{"compound": "GaBNSb", "space_group": "R3m", "system": "at 6 GPa", "method": "PBEsol", "lattice constant a [Å]": 3.405, "lattice constant c [Å]": 17.08, "density [g/cm³]": 6.282, "mean distance to the nearest neighbour [Å]": 1.829, "shortest distance from N to its first shell of neighbours [Å]": 1.534, "longest distance from N to its first shell of neighbours [Å]": 1.534}
{"compound": "Rb4PtPdF12", "space_group": "#166", "system": "at 3 GPa", "method": "HSE06@PBE", "calculated smallest direct gap [eV]": 3.752}
{"compound": "WNbGe2Si2", "space_group": "#38", "method": "r2SCAN", "density of states within about 0.4 eV of the Fermi level [states/eV per atom]": 0.268}
{"compound": "hcp Mo", "system": "at 6 GPa", "method": "WC", "density of states within about 0.2 eV of the Fermi level [states/eV per atom]": 1.249, "mean Fermi velocity [10⁵ m/s]": 5.319}
{"compound": "AgBS2", "space_group": "#160", "method": "PBE", "volume [Å³ per atom]": 16.7}
{"compound": "NaBrF", "space_group": "I4/mmm", "system": "at 4.5 GPa", "method": "GW (G₀W₀@PBE)", "calculated band gap [eV]": 3.10}
{"compound": "SiGe", "space_group": "#156", "system": "-0.75% uniaxial deformation along [0001]", "method": "GFN1-xTB (tight binding)", "remark": "without LO-TO splitting", "highest zone-center phonon [cm⁻¹]": 427, "measured": "Si0.5Ge0.5 (diamond-type random alloy, Fd-3m): highest zone-centre phonon = 490 cm⁻¹ (film, 300 K, Raman scattering)"}
{"compound": "TiSi2GeO8", "space_group": "#2", "system": "at 12 GPa", "method": "PET-OMat-S (machine-learned potential)", "volume [Å³ per atom]": 8.7}
{"compound": "NiCu2", "space_group": "#71", "method": "PBEsol", "mean Fermi velocity [10⁵ m/s]": 4.692}
{"compound": "tetragonal BaTiO3", "space_group": "#99", "system": "at 8 GPa", "method": "rigid-ion Morse (force field)", "lowest optical phonon at the zone centre (negative if imaginary) [cm⁻¹]": 204.9}
{"compound": "Hf3SiGe2O12", "space_group": "#3", "method": "PBE", "formation energy [eV per atom]": -2.64}
{"compound": "HfZrSi2O8", "space_group": "Amm2", "system": "at 6 GPa", "method": "GW (G₀W₀@PBE)", "calculated band gap [eV]": 4.17}
{"compound": "InGaS2", "space_group": "#160", "method": "LDA", "volume [Å³ per atom]": 22.8}
{"compound": "NbWS3Se", "space_group": "#156", "system": "ε_biax = +2% in the (0001) plane", "method": "GFN1-xTB (tight binding)", "volume [Å³ per atom]": 17.7}
{"compound": "wurtzite AlSb", "space_group": "P63mc", "method": "PBEsol", "elastic constant C13 [GPa]": 26.54, "elastic constant C33 [GPa]": 109.7, "elastic constant C44 [GPa]": 22.83, "Poisson's ratio (Hill average)": 0.275, "Vickers hardness (empirical estimate) [GPa]": 4.285, "longitudinal speed of sound in a polycrystal [km/s]": 4.644, "measured": "AlSb (F-43m): Knoop hardness = 400 kgf/mm², or 3.92 GPa, longitudinal speed of sound = 4.91 km/s; AlSb (zincblende, F-43m): Poisson's ratio = 0.33"}
{"compound": "Ge3Si5C5Sn3", "space_group": "P3m1", "system": "+1% uniaxial strain along [1-100]", "method": "rev-vdW-DF2", "density of states within about 0.4 eV of the Fermi level [states/eV per atom]": 0.155, "energy relative to the unstrained cell [meV/atom]": 0.438, "uniaxial stress, positive in tension [GPa]": 1.193}
{"compound": "LaZn2", "space_group": "#191", "system": "sheared by +1.5% between the [1-100] and [0001] axes", "method": "r2SCAN", "density of states within about 0.2 eV of the Fermi level [states/eV per atom]": 0.999, "mean Fermi velocity [10⁵ m/s]": 3.320, "energy relative to the unstrained cell [meV/atom]": 0.115, "shear stress [GPa]": 0.140}
{"compound": "FeCo4", "space_group": "#139", "system": "+2% uniaxial deformation along [100]", "method": "PBEsol", "magnetic moment [μB per atom]": 1.77, "measured": "unstrained Fe0.2Co0.8 (alloy): saturation moment per atom = 1.95 μB"}
{"compound": "CoPd2Ni", "space_group": "Cm", "method": "EAM (force field)", "bulk modulus [GPa]": 173}
{"compound": "Cd5STe4", "space_group": "#139", "method": "vdW-DF-C09", "volume [Å³ per atom]": 26.1}
{"compound": "VTi3Si2Ge2", "space_group": "Pm", "system": "-2.4% biaxial strain in the (010) plane", "method": "PBEsol", "volume [Å³ per atom]": 14.3}
{"compound": "Sr2H3I", "space_group": "#164", "system": "+2% uniaxial deformation along [1-100]", "method": "PBE", "hole mass (harmonic mean over directions) [m_e]": 0.337, "energy relative to the unstrained cell [meV/atom]": 1.071, "uniaxial stress, positive in tension [GPa]": 0.886}
{"compound": "Hf2ZrGeO8", "space_group": "#10", "system": "ε_biax = -1.5% in the (001) plane", "method": "r2SCAN", "longest distance from Zr to its first shell of neighbours [Å]": 2.116, "strain normal to the (001) plane [%]": 1.795}
{"compound": "Ta2O5", "space_group": "#8", "system": "sheared by +1.5% between the [001] and [010] axes", "method": "LDA", "electron effective mass [electron masses]": 2.50}
{"compound": "LaIn3", "space_group": "#221", "method": "vdW-DF-cx", "bulk modulus [GPa]": 58}
{"compound": "Mn2SnTiO6", "space_group": "#146", "method": "PBE+U", "largest spin moment on one atom [μB]": 4.555}
{"compound": "ZrRuGe2Si2", "space_group": "#5", "method": "PBEsol", "calculated band gap [eV]": 0.00}
{"compound": "Mn6AlGe", "space_group": "#123", "method": "PET-OMat-S (machine-learned potential)", "remark": "not the ground state; doubtful: it relaxed to a cell whose proportions differ from the given one's by over 8%; without LO-TO splitting", "highest zone-center phonon [cm⁻¹]": 368}
{"compound": "zinc-blende InP", "method": "RPBE", "calculated smallest direct gap [eV]": 0.415, "measured": "band gap = 1.42 eV (zincblende, 0 K)"}
{"compound": "HfTiS2Se2", "system": "2D sheet", "method": "PBE", "electron affinity [eV]": 5.39}
{"compound": "Fe2CoNi", "space_group": "#139", "method": "EAM (force field)", "lowest optical phonon at the zone centre (negative if imaginary) [cm⁻¹]": 182.3}
{"compound": "TaSbO5", "space_group": "#6", "method": "LDA", "lowest optical phonon at the zone centre (negative if imaginary) [cm⁻¹]": 69.94, "mean electronic relative permittivity": 4.582, "long-wavelength refractive index (mean over directions)": 2.141}